Formula & Space group & Case & Functional & Remark & Result & experiment \\
\hline
Mg$_5$ZnS$_2$Te$_4$ & P3m1, #156 & - & HSEsol & - & average volume per atom 28.4 Å^3/atom & - \\
ordered AgSn$_{0.5}$Ge$_{0.5}$Cl$_3$ & R3, #146 & - & r2SCAN+rVV10+SOC & doubtful & harmonic mean of the directional hole effective masses 2.380 m0 & - \\
Cd$_6$Se$_4$TeS & Cm, #8 & - & MS2 & doubtful: it includes the strain energy of another functional's geometry & formation energy -0.54 eV atom⁻¹ & - \\
Ca2AgY & P4mm & - & PET-OMAD-S (machine-learned potential) & - & formation energy -0.13 eV atom⁻¹ & - \\
ScAl$_2$CNO & R$\bar{3}$m, #166 & +1.5% [11$\bar{2}$0] uniaxial strain & GGA-PBEsol & - & calculated bandgap energy 0.20 eV & - \\
AgLa2C3O9F & P-6m2 & - & GGA-PBEsol & - & bulk modulus B 104 GPa & - \\
CdP$_2$ & I4$_1$22, #98 & - & r²SCAN & - & directionally averaged lattice thermal conductivity κ$_L$ at 300 K 5.492 W/m-K; 300 K lattice thermal conductivity (LTC) transverse to the c axis 4.583 W/m-K; phonon thermal conductivity along the c-axis at 300 K 7.309 W/m-K; mean κ$_{lat}$ of the monoisotopic crystal at T = 300 K 5.593 W/m-K & CdP2 (P43212): thermal conductivity 15 W/(m K) (single crystal, 300 K) \\
Sr$_2$Au$_3$Si & Pmm2, #25 & - & LAK & - & mean density of states in a window of roughly ±0.2 eV centred on E$_F$ 0.389 states/eV per atom & - \\
Rb$_2$GeCl$_2$Br$_4$ & C2/m, #12 & - & r²SCAN & doubtful & harmonic mean of the directional hole effective masses 1.096 m0 & - \\
Ba$_5$In & P4/mmm, #123 & +2.4% (100) biaxial strain & HSE12 & - & calculated bandgap energy 0.00 eV & - \\
K2AuCuSe2 & C2/m & - & GGA-PBEsol & without LO-TO splitting & highest-frequency Γ mode without LO–TO splitting 317 cm^-1 & - \\
Al$_5$C$_3$N & P6$_3$mc, #186 & -1.5% (10$\bar{1}$0) biaxial strain & GGA-PBEsol & - & softest optical mode frequency at q = 0 (negative if unstable) 80.78 cm^-1; average ε$_∞$ 7.217; direction-averaged n(0) 2.686 & - \\
ZrRu2Si & Fm-3m & -2% uniaxial strain along [001] & PBEsol+DMFT & - & maximum dynamically screened moment of a d shell in the paramagnetic state 0.000 μ_B; largest instantaneous d-shell magnetic moment 1.434 μ_B & - \\
NbMoGe$_4$ & C2/m, #12 & - & r2SCAN+SOC & - & formation energy -0.17 eV atom⁻¹ & - \\
HfZr$_2$VN$_4$ & Pmmm, #47 & - & PBEsol+SOC & doubtful & mean density of states in a window of roughly ±0.2 eV centred on E$_F$ 0.484 states/eV per atom; maximum spin magnetic moment on a single atom 0.001 μ_B & - \\
NbTiSi$_2$ & Amm2, #38 & - & GGA-PBEsol & - & calculated bandgap energy 0.00 eV & - \\
ordered Sn$_{0.25}$Ge$_{0.5}$Si$_{0.25}$Se$_2$ & P$\bar{4}$, #81 & - & HSE & - & conduction-band effective mass 0.51 m0 & - \\
Ca4O3F2 & C2/m & - & r2SCAN+D4 & doubtful & harmonic mean of the directional hole effective masses 1.704 m0 & - \\
MgTa$_3$B$_8$ & P6/mmm, #191 & - & GGA-PBEsol & - & formation energy -0.61 eV atom⁻¹ & - \\
ZnAlBiS & R3m, #160 & - & GGA-PBEsol & - & mean density of states in a window of roughly ±0.2 eV centred on E$_F$ 0.100 states/eV per atom; G$_{Hill}$ 20.83 GPa; Young's modulus E in the Hill approximation 54.84 GPa; elastic stiffness c11 76.03 GPa; elastic stiffness c12 37.29 GPa; elastic stiffness c13 30.28 GPa & - \\
ordered AlP$_{0.4}$As$_{0.6}$ & C2, #5 & - & GGA-PBEsol & - & average volume per atom 21.8 Å^3/atom & - \\
A15 V$_3$Sn & - & -1% [110] uniaxial strain & PBEsol+SOC & - & mean density of states in a window of roughly ±0.2 eV centred on E$_F$ 1.619 states/eV per atom & - \\
ordered In$_{0.5}$Al$_{0.5}$P$_{0.5}$As$_{0.5}$ & Pmm2, #25 & (010) in-plane biaxial strain of -3.6%, no out-of-plane cell relaxation & HSE & - & calculated bandgap energy 1.55 eV & - \\
CuMgAs & P6$_3$mc, #186 & - & DFT-LDA & - & formation energy -0.30 eV atom⁻¹ & - \\
SnZrSe$_4$ & I$\bar{4}$, #82 & at the lattice parameters of SnGeSe$_4$ & mBJ & - & calculated bandgap energy 1.42 eV & - \\
RuPdAl$_2$ & Fm$\bar{3}$m, #225 & - & r²SCAN & - & calculated bandgap energy 0.00 eV & - \\
TaMo4 & I4/mmm & - & r²SCAN & - & unit-cell edge length a 3.173 Å; cell length c 15.96 Å; D$_{calc}$ 11.68 g/cm³; mean nearest-neighbour distance 2.730 Å & - \\
SrZn4 & I4/mmm & - & r²SCAN & - & D$_{calc}$ 5.967 g/cm³; mean nearest-neighbour distance 2.602 Å; unit-cell edge length a 6.258 Å; cell length c 4.962 Å; mean bond length between the Zn site and its 10 nearest neighbours 2.957 Å & - \\
WRh$_2$Al$_3$ & P4/mmm, #123 & - & PET-MAD-S 1.6 (machine-learned potential) & - & bulk modulus B 191 GPa & - \\
Lu2BiSbO6 & R3 & -1% biaxial strain in the (0001) plane & r²SCAN & - & strain energy per atom 1.211 meV atom⁻¹; mean biaxial stress (tension positive) -1.304 GPa & - \\
B$_7$NP$_6$ & I$\bar{4}$m2, #119 & - & HSE & - & calculated bandgap energy 1.25 eV & - \\
Hg$_2$SiSe$_3$S & P1, #1 & - & GGA-PBEsol & - & formation energy -0.34 eV atom⁻¹ & - \\